Computed values

MACE-MPA-0 (machine-learned potential) predicts that Ti2CrCo [P4/mmm] has a bulk modulus B_0 of 169 GPa. DFT (r2SCAN) predicts that ordered Ba0.5Ca0.5HgGe [P-6m2] ((2,2) superlattice) (remark: doubtful) has a density of states N(E) averaged over approximately E_F ± 0.4 eV of 0.191 states/eV per atom. Measurements on Fe2B (I4/mcm) find a volume of 9.24 Å³/atom (diffraction). PET-OMat-S (machine-learned potential) predicts that Fe2B [I4/mcm] has an atomic volume of 9.0 Å³ per atom. MACE-MPA-0 (machine-learned potential) gives ZnGePSb [Cc] a heat of formation of -0.09 eV per atom.